DFT results

BaReF6 (R-3m) | SevenNet-0 (machine-learned potential) | incompressibility 48 GPa
SnGeO3 (R-3) | r²SCAN+rVV10 | conduction-band effective mass 0.88 m0
Co3Rh3Pt2 (Pmm2), at the lattice parameters of Fe3Co3Pt2 | PBEsol | mean NN distance 2.534 Å | Rh-site bond length averaged over the 12 nearest neighbours 2.569 Å
C2H2N6O4 (P2_1/c), at 2 GPa | HSE06+D3(BJ) | volume 10.1 Å³ per atom; vs observed: C2H2N6O4 (P21/c) at ambient pressure: volume = 11.47 Å³/atom (293 K, diffraction)
InY2Al4N7 (R3m) | r²SCAN-L | hole effective mass mh* harmonically averaged over directions 0.736 m0
CuHf2Sb3 (P-4m2) | MACE-MPA-0 (machine-learned potential) | enthalpy of formation -0.37 eV/atom
Sc2Se3 (scandium(III) selenide) (Fddd), biaxially strained by -2% in the (001) plane | HSE06 | volume 23.5 Å³ per atom
Ta4VWMn2 (P4/mmm) | r2SCAN | theoretical band gap 0.00 eV
Pt2In (P6_3/mmc) | PET-OMat-S (machine-learned potential) | enthalpy of formation -0.34 eV/atom
RbScGaF7 (Immm) | GW (G0W0 from r²SCAN) | median of the energy distribution of optical transitions 18.10 eV
tetragonal triuranium silicide | PBEsol+SOC | DOS within ~0.2 eV of EF 2.148 states/eV per atom
MnFeCo3PtNi2 (P2/m), biaxially strained by +3.6% in the (001) plane | PBEsol | DOS within ~0.2 eV of EF 1.074 states/eV per atom | spin polarisation near the Fermi level -33.76 % | highest spin magnetic moment among all atomic sites 3.093 Bohr magnetons | strain-induced change in total energy 34.97 meV atom⁻¹ | mean in-plane stress (negative in compression) 13.17 GPa
CaTiSiGeO7 (P1) | PBEsol | volume 12.0 Å³ per atom
Pt6InAl (P4/mmm) | MACE-MPA-0 (machine-learned potential) | lowest Γ-point phonon frequency excluding acoustic modes (imaginary reported as negative) 66.89 1/cm
RhAg3Cu4 (I4/mmm) | LDA | DOS within ~0.2 eV of EF 0.325 states/eV per atom
C14H12O8S4 (P-1), under uniaxial strain of +0.5% in the [001] direction | r²SCAN+D3(BJ) (remark: doubtful) | conduction-band effective mass 3.15 m0
HfPdNiAl (P-6m2) | TM | enthalpy of formation -0.66 eV/atom
Mn3Fe2Co2 (Fmmm) | r2SCAN | theoretical band gap 0.00 eV
Ta2MoCo6Al3 (P4/mmm) | EAM (force field) (remark: doubtful: it relaxed to a cell whose proportions differ from the given one's by over 8%) | volume 13.8 Å³ per atom
In3GaAl2As5P (Cm) | r2SCAN | enthalpy of formation -0.48 eV/atom
PbGe6S2Se5 (C2/m) | r2SCAN | theoretical band gap 0.00 eV
Mn3B (I-42m) | MACE-MPA-0 (machine-learned potential) | incompressibility 224 GPa
Ca2IrGaO6 (C2/m) | r2SCAN | highest spin magnetic moment among all atomic sites 1.114 Bohr magnetons
ZnRhF6 (R-3) | SevenNet-0 (machine-learned potential) | volume 13.4 Å³ per atom
AgInSn (R3m) | r2SCAN | enthalpy of formation 0.13 eV/atom
CaHgGe (Pnma) | r2SCAN | mass per unit volume 7.442 g cm⁻³ | mean NN distance 2.854 Å | a-axis length 7.580 Å | unit-cell parameter b 4.505 Å | c-axis lattice parameter 8.189 Å | shortest Hg nearest-neighbor distance 2.718 Å
AuCu5 (Pmmn), under uniaxial strain of -0.75% in the [001] direction | PBEsol | volume 12.3 Å³ per atom
Zr3TaC2N2 (R-3m), biaxially strained by -1% in the (0001) plane | r2SCAN | a-axis length 3.210 Å | c-axis lattice parameter 32.00 Å | mass per unit volume 8.838 g cm⁻³ | mean NN distance 2.269 Å | d_min(Zr–first shell) 2.278 Å | longest Zr–neighbour distance in the first coordination sphere 2.319 Å
hexagonal tantalum disilicide | PBEsol | a-axis length 4.770 Å | c-axis lattice parameter 6.563 Å | mass per unit volume 9.135 g cm⁻³ | mean NN distance 2.569 Å; vs observed: a = 4.773, c = 6.552 Å (CrSi2 type), density = 9.14 g/cm³ (given as specific gravity)
Mo2STe3 (P-3m1), ordered, space group P3m1, 14% unlike pairs | rev-vdW-DF2 | mass per unit volume 7.164 g cm⁻³ | mean NN distance 2.632 Å | a-axis length 3.442 Å | c-axis lattice parameter 27.41 Å
InSH (Pm), -1% uniaxial strain along [001] | SCAN+rVV10 | conduction-band effective mass 0.33 m0
Sb2GaP2As (Imm2) | PBEsol | volume 25.8 Å³ per atom